r2SCAN meta-GGA run on EuO (#225) finished: lattice constant a = 5.052 Å; vs measured: a = 5.144 Å (rock salt, 300 K)
RPBE run on vacancy-ordered double perovskite Cs2TeI6 finished: lattice constant a = 12.774 Å; vs measured: a = 11.691 Å (single crystal, 293 K, single-crystal X-ray diffraction)